Computed values

PBEsol+D3 run on Al6NP5 (space group P31m) finished: electron band mass = 0.38 m₀
r2SCAN run on GeSi2C2Sn (space group P3m1), Ga substituting for Ge, 25% Ga finished: density of states N(E) averaged over approximately EF ± 0.4 eV = 0.100 states/eV per atom
PBE run on In2GaAl3P6 (space group P31m) finished: atomic volume = 22.6 Å3/atom
PW91 run on Nb2PdS3Se3, two-dimensional structure (remark: doubtful) finished: vacuum work function = 5.24 eV
PBEsol run on Nb2O5 (diniobium pentoxide) (space group Pmmn), (010) surface plane, 6.4-Å-thick slab finished: conduction band minimum below the vacuum level = 4.02 eV [expt.: Nb2O5 (phase not stated): electron affinity 4.25 eV (from conduction band minimum versus vacuum)]
PBEsol run on Pb4S3Te (space group Pm-3m) finished: bulk elastic modulus = 55 GPa
PET-MAD-S 1.6 (machine-learned potential) run on (100)-oriented LaSiY surface (space group I4/mmm), 4.4-Å-thick slab finished: surface energy γ = 0.88 J/m^2
PBE+D3(BJ) run on MoS8W3 (space group Pmm2), N_S (site 1 of 4), 1 in every 16 substituted finished: a = 3.143 Å, unit-cell parameter b = 12.05 Å, lattice parameter c = 5.445 Å, average distance from the impurity site to the 3 nearest atoms = 2.003 Å, relative change in volume per atom = -1.304 %
AM05 run on InN4Sc3 (space group Pm-3m), neutral V_In, 32 atoms/cell (remark: doubtful) finished: net μ_spin per cell = 0.288 μB, largest local magnetic moment (spin contribution) = 0.015 μB
PBEsol run on chromium gallium carbide MAX phase (space group P63/mmc) finished: atomic volume = 10.7 Å3/atom
PBEsol run on FeCrO4 (ferrous chromate), two-dimensional structure (remark: doubtful) finished: density of states N(E) averaged over approximately EF ± 0.4 eV = 0.877 states/eV per atom, spin polarisation in the vicinity of the Fermi level = -12.71 %
LDA run on MnBi (space group P63/mmc), Sb substituting for Bi, 6.25% Sb finished: a = 4.125 Å, lattice parameter c = 5.468 Å, average distance from the impurity site to the 6 nearest atoms = 2.668 Å, relative change in volume per atom = -1.044 %
revPBE run on CoGeTi (space group P-62m) finished: density of states N(E) averaged over approximately EF ± 0.4 eV = 0.789 states/eV per atom, spin polarisation in the vicinity of the Fermi level = 5.94 %, largest local magnetic moment (spin contribution) = 0.288 μB
MACE-MPA-0 (machine-learned potential) run on ε-Ag3Sn (space group Pmmn) finished: atomic volume = 19.5 Å3/atom [expt.: volume 18.49 Å³/atom (diffraction)]
B3LYP run on (010)-oriented AlN6Sc3Y2 surface (space group C2/m), 14.6-Å-thick slab finished: computed Eg (direct) = 1.836 eV
SCAN run on Bi2CdO6 (space group Pmn21) (remark: doubtful: the gap is so narrow that the bands may be inverted) finished: electron band mass = 0.39 m₀
MACE-MPA-0+D3(BJ) (machine-learned potential) run on alpha-TeI (space group P-1) finished: atomic volume = 37.9 Å3/atom [expt.: volume 38.50 Å³/atom (diffraction)]
LDA run on GaInS2 (space group P-6m2), neutral Li_i, relative to the pure elements, supercell of 32 atoms (remark: doubtful: it includes the strain energy of another functional's geometry) finished: E_form = -0.88 eV
LDA run on O4TaW (space group Pmmm) finished: atomic volume = 11.0 Å3/atom
PBEsol run on RbPbI3 (space group Pnma), (010) surface, 7.1 Å film finished: VBM depth below vacuum = 6.21 eV
PET-OMAD-S (machine-learned potential) run on C5Nb2TaW3 (space group Cm) finished: ΔEf = -0.31 eV per atom
revPBE run on (110)-oriented C2TaTi surface (space group P4/mmm), 10.9-Å-thick slab finished: density of states N(E) averaged over approximately EF ± 0.2 eV = 0.316 states/eV per atom
LDA run on Cs2MnS2 (space group Ibam), P_S, 25% P doping finished: net μ_spin per cell = 9 μB, largest local magnetic moment (spin contribution) = 4.222 μB
PBEsol run on Ge3H4SnV4 (space group P-6m2) finished: D_calc = 6.978 g/cm3, mean NN distance = 2.070 Å, a = 6.445 Å, lattice parameter c = 3.601 Å, average bond length from Sn to its 12 closest atoms = 2.618 Å, average bond length from Ge to its 12 closest atoms = 2.580 Å